[GFN1-xTB (tight binding)] Si2CGe (P3m1): electronic DOS in a window of about ±0.4 eV centered on the Fermi energy = 0.070 states/eV per atom
[WC] rhombohedral SiC₃ (R3m), neutral C vacancy (next to 4 C), under -0.75% of biaxial strain in the (0001) plane ({111} on the underlying cubic axes), 28-atom cell, Si-rich (remark: doubtful: it includes the strain energy of another functional's geometry): defect formation enthalpy ΔH_f = 4.68 eV
[HSE06@PBE] tetragonal Sr₂GaSbO₆ (I4/m): calculated widest band gap in the vicinity of the Fermi level = 3.098 eV, calculated E_gap (HOMO-LUMO) = 3.098 eV [experiment: band gap = 3.83 eV (B-site ordered tetragonal double perovskite, powder, 300 K, diffuse reflectance)]
[DFT (PBEsol)] monoclinic Sc₂InCu₃O₆ (C2/m): average volume per atom = 13.0 Å3/atom